Calculated properties

ordered Cd₀.₅Zn₀.₅Te [I4̄2d, tetragonal] by r2SCAN => BTE-calculated LTC along the a axis at 300 K using r2SCAN 5.62 W m-1 K-1, r2SCAN lattice thermal conductivity κL in the b direction at 300 K from the phonon Boltzmann equation 5.62 W m-1 K-1, lattice thermal conductivity along the c axis at 300 K (BTE, r2SCAN) 5.20 W m-1 K-1, Λ50 at 300 K (phonon BTE, r2SCAN) 157.8 nm, isotope-pure κph at T = 300 K, averaged over directions (BTE, r2SCAN) 5.56 W m-1 K-1, four-phonon contribution to the total scattering rate of heat-carrying phonons at 300 K (BTE, r2SCAN) 19.0 % [experiment: Cd0.5Zn0.5Te (alloy, F-43m): thermal conductivity = 2.473 W/(m K) (295 K, photopyroelectric diffusivity and effusivity)]
MgNi₂F₆ [P4₂/mnm, tetragonal], temperature: 300, grain: 20, mass of: Mg, mass: 58.7 by Boltzmann equation in r²SCAN+U, with Mg's mass set to 58.7 (remark: without scattering by spins) => orientation-averaged phonon thermal conductivity at 300 K from the Boltzmann transport equation using r²SCAN+U and a modified mass for one element 15.53 W m-1 K-1, largest eigenvalue of the κl tensor at 300 K (Peierls–Boltzmann equation, r2SCAN+U, mass of one species rescaled) 20.07 W m-1 K-1, r2SCAN+U BTE phonon thermal conductivity κph in the direction of poorest heat conduction at 300 K, with one element's atomic mass changed 13.26 W m-1 K-1, ratio of highest to lowest directional lattice thermal conductivity at 300 K from the Boltzmann transport equation with r2SCAN+U and a modified atomic mass for one element 1.51, directionally averaged lattice thermal conductivity of the isotopically pure crystal at 300 K from the Boltzmann transport equation using r²SCAN+U, with an altered atomic mass for one element 15.88 W m-1 K-1, κL along a at 300 K (r2SCAN+U BTE, one element's mass changed) 13.26 W m-1 K-1
Ti₄AlN₂ [Cmcm, orthorhombic] by isotropic Eliashberg theory in r²SCAN => isotropic Eliashberg Tc (r2SCAN) 0.2 K
MgCdGe2P4 [I-4] by HSE06 => average volume per atom 22.2 Å³ per atom
Zn₂TiO₄ [P4₃22, tetragonal] by HSE06 => computed band-gap energy 4.18 eV [experiment: Zn2TiO4 (cubic inverse spinel, Fd-3m): optical gap = 3.56 eV (direct Tauc plot, phase assigned within multiphase powder, diffuse reflectance Tauc plot)]
Fe8Al [I4/mmm] by r2SCAN => hyperbolic window width ΔE 0.00 eV, chroma C* 5, L* 79, a* (redness/greenness) -2, b* 4, minimum plasma energy over polarizations 5.22 eV
CdC2O4 [P21/c] by an optimally tuned hybrid with spin-orbit coupling => computed band-gap energy 6.66 eV
CrRuP [Pnma, orthorhombic] by r2SCAN => average volume per atom 13.3 Å³ per atom